Calculated properties

As measured, CoPt3 (Pm-3m) has a saturation moment per atom of 0.61 μB.
Q: What does optB86b-vdW give for CoPt3 intermetallic [Pm-3m]?
A: The magnetic moment is 0.71 μB per atom.

As measured, Zn2SiO4 (willemite, R-3) has a static permittivity of 6.6 (ceramic, millimetre-wave frequency).
Q: What does r2SCAN meta-GGA give for zinc orthosilicate [Fd-3m]?
A: The static dielectric constant is 11.4.

Q: What does GW (G0W0 from HSE06) give for TlHfS2Cl [P21/m] (-3% uniaxial strain along [010])?
A: The calculated smallest direct gap is 2.661 eV.

Q: What does DFT (PBEsol) give for strontium phosphide (SrP) [P-6m2] (on the lattice of CaP)?
A: The calculated band gap is 0.39 eV.

Task: estimate the r2SCAN meta-GGA result for nickel copper germanide (Ni3Cu2Ge) [Cmmm].
Answer: elastic Debye temperature 422.1 K

As measured, K2O (Fm-3m) has a volume of 22.22 Å³/atom (diffraction).
Task: estimate the DFT (PBEsol) result for antifluorite dipotassium monoxide [Fm-3m].
Answer: volume 21.3 Å³ per atom

Q: What does PET-OMAD-S (machine-learned potential) give for Hg4BeSeTe4 [R3m]?
A: The shear modulus (Hill average) is 13.22 GPa, the Young's modulus (Hill average) is 36.10 GPa, the elastic constant C11 is 62.05 GPa, the elastic constant C12 is 33.15 GPa, the elastic constant C13 is 32.66 GPa and the elastic constant C33 is 82.64 GPa.

Task: estimate the DFT (PBEsol) result for europium cobalt germanide (EuCo2Ge2) [I4/mmm].
Answer: magnetic moment 1.38 μB per atom

Task: estimate the vdW-DF3-opt1 result for MgCaTe2 [P4/mmm].
Answer: formation energy -1.29 eV per atom

Q: What does PET-OMAD-S+D3(BJ) (machine-learned potential) give for potassium indium gallium hydride (K2InGaH4) [Amm2]?
A: The formation energy is -0.21 eV per atom.

Q: What does r2SCAN+D3(BJ) give for Ga2TeS [P-3m1] (+4.5% shear strain between [1-100] and [0001])?
A: The calculated smallest direct gap is 1.127 eV.

Task: estimate the MN15-L result for cadmium scandium indium oxide (Cd2Sc3InO8) [R-3m] (-3.6% biaxial strain in the (0001) plane).
Answer: calculated band gap 3.02 eV

Q: What does r2SCAN meta-GGA give for Sr2BeAs2 [Cmc21]?
A: The volume is 26.7 Å³ per atom.

When Cu (Fm-3m) is measured, the electron–phonon coupling constant is 0.08 (femtosecond pump-probe reflectivity).
Task: estimate the DFT (PBEsol) result for copper.
Answer: electron-phonon coupling constant λ 0.119 and electrons' mean free path at 300 K 41.13 nm

Q: What does DFT-LDA give for Sc2N [R-3m]?
A: The volume is 15.3 Å³ per atom.

Task: estimate the HSE06+BSE result for magnesium carbodiimide [R-3m] (-2.4% uniaxial strain along [11-20]).
Answer: binding energy of the lowest direct exciton 1.512 eV and refractive index at 589 nm with excitons 1.942

Q: What does DFT-LDA give for magnesium gallium germanide (MgGa2Ge) [P4/mmm]?
A: The density of states within about 0.2 eV of the Fermi level is 0.430 states/eV per atom.

As measured, Nb3Te4 (P63/m) has a volume of 25.69 Å³/atom (diffraction).
Q: What does PET-MAD-S 1.6 (machine-learned potential) give for Nb3Te4 [P63/m]?
A: The volume is 26.5 Å³ per atom.

Q: What does MS1 give for Sc2ZnGeO6 [R-3]?
A: The volume is 11.0 Å³ per atom.

Q: What does PET-MAD-S 1.6 (machine-learned potential) give for VTa2Mo intermetallic [P4/mmm]?
A: The lowest optical phonon at the zone centre (negative if imaginary) is 99.66 cm⁻¹.

Q: What does r2SCAN+rVV10 give for Cr4Se5S3 [Cm]?
A: The hole mass (harmonic mean over directions) is 1.930 m_e, the shear modulus (Hill average) is 24.57 GPa, the Young's modulus (Hill average) is 62.94 GPa, the highest zone-centre vibration of the computed cell is 475.0 cm⁻¹, the energy of mixing from CrS2 and CrSe2 in the P63/mmc structure is 0.988 meV/atom and the Poisson's ratio (Hill average) is 0.281.

Q: What does DFT (PBEsol) give for strontium magnesium silver silicide (SrMgAgSi2) [I-4m2]?
A: The lowest optical phonon at the zone centre (negative if imaginary) is 102.8 cm⁻¹, the resistivity from phonons at 300 K (in the basal plane) is 9.845 μΩ cm, the resistivity from phonons at 300 K (along c) is 11.55 μΩ cm, the electron-phonon coupling constant λ is 0.169 and the electrons' mean free path at 300 K is 22.01 nm.

Q: What does r2SCAN meta-GGA give for diyttrium triselenide [R-3c]?
A: The electron effective mass is 0.88 electron masses.

Task: estimate the r2SCAN meta-GGA result for zirconium tantalum carbide (ZrTa2C) [Cmmm] (-1% biaxial strain in the (001) plane).
Answer: lowest optical phonon at the zone centre (negative if imaginary) 109.9 cm⁻¹